Computed values

Calculations on substitutional Li on the Au site in tetragonal TiAu₂ in I4/mmm (1 of 18 replaced) with r2SCAN+rVV10 yield a density of states within about 0.4 eV of the Fermi level of 0.526 states/eV per atom, a spin polarisation near the Fermi level of 42.38 %, a net spin moment of the cell of 4.979 μB and a largest spin moment on one atom of 0.503 μB.
With PBE0, we obtain for Mg substituting for Mn in MnNiF6 in R-3 (1 in 4) (remark: doubtful: the run may have ended in a false, metastable or unconverged electronic or spin state) a theoretical widest gap near the Fermi level of 1.700 eV, a theoretical gap between filled and empty levels of 0.000 eV, a net spin moment of the cell of 15 μB and a largest spin moment on one atom of 2.968 μB.
With r2SCAN meta-GGA, we obtain for the (001) surface plane of orthorhombic ZrAg₄ in Immm (film thickness 14.5 Å) a density of states within about 0.2 eV of the Fermi level of 0.445 states/eV per atom.
Calculations on the (001) surface plane of orthorhombic ordered CdS₀.₅Se₀.₅ in Pmmn (film thickness 7.8 Å) with HSE06 hybrid DFT yield a theoretical band gap of 0.77 eV.
Calculations on the (001) surface plane of orthorhombic Mn₃P in Cmcm (film thickness 8.6 Å) with r2SCAN meta-GGA (remark: not the ground state) yield a mean distance to the nearest neighbour of 2.400 Å, a distance between the film's outermost nuclei of 7.502 Å and a shortest distance between two atoms of 2.309 Å.
Calculations on Be substituting for In in wolframite-type InVO4 in P2/c (1 in 4) with HSE06 hybrid DFT yield a theoretical gap between filled and empty levels of 1.976 eV, a net spin moment of the cell of 1 μB and a largest spin moment on one atom of 0.717 μB.
With PBEsol+D3(BJ), we obtain for triclinic Na₂Te₂AsPO₁₀ in P1 a mean electron mass of 1.48 m_e.
Calculations on the (010) surface of Sc3MoN4 in P2/c (12.4 Å film) with HSE12 yield an electron affinity of 1.60 eV.
Calculations on tetragonal Fe₅Ir in P4/mmm with r2SCAN meta-GGA yield a density of states within about 0.2 eV of the Fermi level of 0.491 states/eV per atom, a spin polarisation near the Fermi level of -37.70 % and a largest spin moment on one atom of 3.092 μB.
Calculations on the (100) surface plane of tetragonal CaIrFeGe₂ in I4̄m2 (film thickness 4.1 Å) with PET-OMat-S (machine-learned potential) yield a surface energy of 1.16 J/m2.
Calculations on V substituting for Mo in Ta3Mo2 in I4/mmm (1 in 10) with r2SCAN+rVV10 yield a substitution energy of 0.51 eV.
With rigid-ion Morse (force field), we obtain for Li2O in Fm-3m a volume of 8.2 Å³/atom. In experiments on it, the volume is 8.23 Å³/atom (diffraction).
Calculations on substitutional Ir on the Ta site in cubic perovskite KTaO₃ (1 of 7 replaced) with r2SCAN meta-GGA yield a lattice constant a of 3.984 Å, a mean distance from the doped site to its 6 nearest neighbours of 1.978 Å and a change in volume per atom of -0.896 %.
With optPBE-vdW, we obtain for Cd substituting for Bi in Bi2Pt2O7 in Fd-3m (1 in 8) a theoretical widest gap near the Fermi level of 0.767 eV and a theoretical gap between filled and empty levels of 0.000 eV.
With HSE03+SOC, we obtain for the (001) surface plane of orthorhombic perovskite YGaO₃ (film thickness 7.9 Å) a theoretical band gap of 4.08 eV.
Calculations on substitutional Ni on the In site (3-fold site) in rhombohedral In₃Se₄ in R3̄m (1 of 12 replaced) with r2SCAN meta-GGA (remark: doubtful) yield a net spin moment of the cell of 1.748 μB.